First-principles data

We ran PBEsol on Sr2TiZrO6 (P4/mmm) and found that its V/N is 12.9 Å^3/atom. We ran PBEsol on the lithium bismuth vanadium oxide LiBiV2O7 (C2) (under uniaxial strain of +0.8% in the [001] direction) and found that its V/N is 13.7 Å^3/atom. When ordered TlCl0.75Br0.25 (Pmmm) is calculated with LDA, the V/N is 26.1 Å^3/atom. We ran PBE+D3(BJ) on ordered BiSbS1.5Te1.5 (Cm) (-2% isotropic strain within the (010) plane) and found that its V/N is 27.8 Å^3/atom. We ran PBEsol on ordered Ge0.25Si0.75O2 (P-4) (+0.8% isotropic strain within the (001) plane) and found that its V/N is 15.5 Å^3/atom. We ran EAM (force field) on ordered W0.5Mo0.5Co3 (P-6m2) (under uniaxial strain of -2% in the [0001] direction) and found that its V/N is 12.1 Å^3/atom. We ran PET-OMAD-S+D3(BJ) (machine-learned potential) on Ca4PI5 (I4/mmm) and found that its V/N is 36.2 Å^3/atom. We ran PBE on the Ag-In-Sn-Bi compound Ag9InSnBi (P3m1) (-1% isotropic strain within the (0001) plane) and found that its V/N is 19.7 Å^3/atom. When antifluorite Na2S (+0.8% isotropic strain within the (001) plane) is calculated with PBE, the V/N is 23.8 Å^3/atom. When unstrained Na2S (Fm-3m) is measured, the volume is 23.39 Å³/atom (diffraction). When ordered Ta0.5Nb0.5Co3 (P4/mmm) is calculated with PET-OMAD-S (machine-learned potential), the V/N is 11.6 Å^3/atom. When the indium gallium aluminum nitride In4GaAlN6 (Cm) (under uniaxial strain of -2.4% in the [100] direction) is calculated with PET-MAD-S 1.6 (machine-learned potential), the V/N is 13.7 Å^3/atom. We ran PBEsol on SmMn2Si2 (I4/mmm) and found that its V/N is 15.6 Å^3/atom. When brookite TiO2 (Pbca) (+1% biaxial strain in the (001) plane) is calculated with SevenNet-0 (machine-learned potential), the V/N is 11.2 Å^3/atom. In the lab, unstrained TiO2 (Pbca) shows a volume of 10.72 Å³/atom (diffraction). We ran r2SCAN on the Ta-Os-Fe-Ir compound Ta4OsFe2Ir (R-3m) and found that its V/N is 15.4 Å^3/atom. We ran PBE on NaMn7O7F (P3m1) (under uniaxial strain of -1.6% in the [0001] direction) (remark: not the ground state) and found that its V/N is 14.0 Å^3/atom. When In5Ga2PAs6 (R3m) is calculated with GFN1-xTB (tight binding), the V/N is 26.1 Å^3/atom.